Experiment gives RbLaO2 (R-3m) a volume of 19.82 Å³/atom (diffraction). According to SevenNet-0 (machine-learned potential), RbLaO2 (R-3m, No. 166) has a volume of 20 Å3/atom.
According to PW91, MgZnGa4O8 (F-43m, No. 216) has a volume of 11 Å3/atom.
At the SevenNet-0 (machine-learned potential) level, Al5GaP3As3 (P31m, No. 157) shows a volume of 22 Å3/atom.
At the DFT-PBEsol level, Cs2HF (R-3m, No. 166) shows a volume of 28 Å3/atom.
At the DFT (LDA) level, AsSbS3 (C2/m, No. 12) shows a volume of 21 Å3/atom.
According to PET-OMat-S+D3(BJ) (machine-learned potential), Bi2ScSbS3Te3 (Cm, No. 8) has a volume of 28 Å3/atom.
At the DFT (LDA) level, In2AlAs2Sb (Imm2, No. 44) shows a volume of 27 Å3/atom.
At the rev-vdW-DF2 level, SnBiSbTe4 (R3m, No. 160) shows a volume of 33 Å3/atom.
According to SevenNet-l3i5 (machine-learned potential), Hf2SnSiO8 (I-4m2, No. 119) has a volume of 12 Å3/atom.
As measured, VO2 (P42/mnm) has a volume of 9.77 Å³/atom (diffraction). According to PET-OMat-S (machine-learned potential), rutile vanadium(IV) oxide (remark: doubtful: it relaxed to a cell whose proportions differ from the given one's by over 8%) has a volume of 10 Å3/atom.
According to SevenNet-l3i5+D3(BJ) (machine-learned potential), GeSnSi2O8 (P2/m) has a volume of 9 Å3/atom.
At the DFT-PBE level, Ga2NP (R3m, No. 160) shows a volume of 16 Å3/atom.
Experiment gives SnTe (Fm-3m) a volume of 31.11 Å³/atom (diffraction). According to DFT-PBEsol, alpha-stannous telluride has a volume of 31 Å3/atom.
According to PET-OMat-S (machine-learned potential), W3Pd3SiGe2 (P-6) has a volume of 15 Å3/atom.
According to SevenNet-0 (machine-learned potential), polar lithium osmate has a volume of 10 Å3/atom.
At the DFT-PBEsol level, In4PSb2As (Pm, No. 6) shows a volume of 31 Å3/atom.